Calculated properties

With MACE-MPA-0 (machine-learned potential), we obtain for a neutral O vacancy (site 1 of 8) in LaScTa2O8 (Cm) (24-atom cell, from the pure elements) a formation energy of 6.0 eV. Calculations on a neutral silicon vacancy defect (Vac_Si) in TiPtSi (I-4m2) (under -0.8% of biaxial strain in the (001) plane (on the ordered crystal's own axes), 24-atom cell) with DFT-LDA yield a calculated gap between filled and empty levels of 0.000 eV. With DFT (PBEsol), we obtain for the CrB-type nickel monoboride(0 0 1) surface (8.9 Å film) a surface energy of 2.8 J/m². Calculations on strontium incorporated on the scandium sublattice (Sr_Sc) (site 1 of 2) in ordered Sc0.5In0.25Al0.25N (P2/m) (under -0.5% of biaxial strain in the (001) plane (on the ordered crystal's own axes), 1 in 8) with DFT-LDA yield a substitution energy of 5.8 eV. With DFT-LDA, we obtain for a neutral cesium vacancy defect (Vac_Cs) in CsKTeCl6 (F-43m) (36-atom cell) a calculated widest gap near the Fermi level of 2.536 eV and a calculated gap between filled and empty levels of 0.000 eV. With PBE0@PBE, we obtain for the ordered Mg0.5Zn0.5Te(11-20) surface (P3m1) (8.9 Å film) an electron affinity of 2.9 eV. With GFN1-xTB (tight binding), we obtain for ordered AlAs0.25P0.75 (P-43m) a bulk modulus of 70 GPa. With DFT (PBEsol), we obtain for hexagonal nickel monotelluride a lattice constant a of 3.973 Å and a lattice constant c of 5.174 Å. Measurements on it find a = 3.957, c = 5.354 Å (NiAs type). With DFT-LDA, we obtain for tantalum incorporated on the niobium sublattice (Ta_Nb) in AlB2-type niobium diboride (under +1.2% of biaxial strain in the (0001) plane, 1 in 8) (remark: doubtful: it includes the strain energy of another functional's geometry) a substitution energy of 0.2 eV. Calculations on the LiAg2Cd(1 1 0) surface (Fm-3m) (4.6 Å film) with DFT (r2SCAN) (remark: doubtful: it includes the strain energy of another functional's geometry) yield a surface energy of 0.7 J/m². With MACE-MPA-0 (machine-learned potential), we obtain for Y2LuScO6 (R3) a bulk modulus of 146 GPa. Calculations on the B4 magnesium monoxide(10-10) surface (11.5 Å film) with DFT-LDA yield an ionization potential of 5.5 eV. Measurements on MgO (Fm-3m) find an ionisation energy of 6.7 eV (MIES). Calculations on a neutral silicon antisite on the cobalt site (Si_Co) in CoNiSi4 (P4/mmm) (under -1% of biaxial strain in the (001) plane, 24-atom cell, from the pure elements) with DFT (PBEsol) yield a formation energy of 3.9 eV. With DFT (PBE), we obtain for the CaMg2Bi2(0001) surface (P-3m1) (22.8 Å film) a surface energy of 0.5 J/m². With DFT (PBE), we obtain for the (100) surface of GeSiO4 (P-421m) (6.5 Å film) a calculated band gap of 2.9 eV. Calculations on a (100) film of Pd2InSb (about 8 Å thick (on the ordered crystal's own axes)) with DFT (PBE) yield a lattice constant a of 5.267 Å, a lattice constant b of 5.659 Å, a mean distance to the nearest neighbour of 2.710 Å and a height between the outermost atoms of 5.478 Å. With DFT (PBE), we obtain for a neutral Mg vacancy (site 3 of 3) in Mg3Zn5O8 (Pm) (32-atom cell) a mean outward shift of the defect site's first shell of neighbours of 0.265 Å and a largest shift of a host atom of 0.335 Å. Calculations on a (001) film of CoFe (about 8 Å thick ({110} on the underlying cubic axes), with Mn for the outermost Fe) with revPBE yield a net magnetic moment of 2.3 μB per atom. Calculations on the B1 rubidium chloride(0 0 1) surface (13.1 Å film) with DFT (PBEsol) (remark: doubtful) yield a mean distance to the nearest neighbour of 3.247 Å. Calculations on the CoPtAl2(1 1 0) surface (P4/mmm) (8.5 Å film) with DFT-LDA yield a work function of 5.0 eV. Calculations on a neutral niobium vacancy defect (Vac_Nb) (next to 2 C and 4 N) in Ti3Nb2CN4 (Cm) (30-atom cell, from the pure elements) with rVV10 (remark: doubtful: it includes the strain energy of another functional's geometry) yield a formation energy of 1.7 eV. With DFT (PBE), we obtain for ordered Sn0.25Ge0.125Si0.625 (Pm) (remark: doubtful: the gap is so narrow that the bands may be inverted) a hole mass (harmonic mean over directions) of 0.123 m_e. Calculations on a sheet of cadmium dichloride (R-3m) (2 layers) with PBE+D4 yield a calculated band gap of 3.7 eV. When bulk CdCl2 (R-3m) is measured, the band gap is 6.4 eV (single crystal, near-normal-incidence reflectance). With DFT (PBEsol), we obtain for the rutile hafnium dioxide(0 0 1) surface (6.4 Å film) an ionization potential of 6.5 eV. With DFT (r2SCAN), we obtain for antimony incorporated on the titanium sublattice (Sb_Ti) (site 2 of 2) in titanium orthosilicate (P2) (1 in 6) (remark: doubtful: it includes the strain energy of another functional's geometry) a substitution energy of 6.9 eV. With DFT-LDA, we obtain for In5NP3As (Imm2) (remark: doubtful: it includes the strain energy of another functional's geometry) a formation energy of -0.1 eV per atom. With PET-OMAD-S (machine-learned potential), we obtain for WTeMoO9 (P3m1) a volume of 14 Å³ per atom. With DFT (r2SCAN), we obtain for the dibarium titanate(0 0 1) surface (I4/mmm) (20.2 Å film) an electron affinity of 1.1 eV. Calculations on the MgAgAs-type LuAuSn(1 1 0) surface (9.4 Å film) with DFT (r2SCAN) (remark: doubtful: it includes the strain energy of another functional's geometry) yield a surface energy of 1.4 J/m². With RPBE, we obtain for a neutral tantalum vacancy defect (Vac_Ta) in TaNbTiN3 (P3) (36-atom cell) a density of states within about 0.4 eV of the Fermi level of 0.313 states/eV per atom. Calculations on a neutral Cd-on-S antisite in CdZnSSe (P3m1) (36-atom cell, from the pure elements) with MACE-MPA-0 (machine-learned potential) yield a formation energy of 2.8 eV. Calculations on a sheet of TaSnS4 (P2/m) (1 layer) with rev-vdW-DF2 yield a work function of 5.8 eV.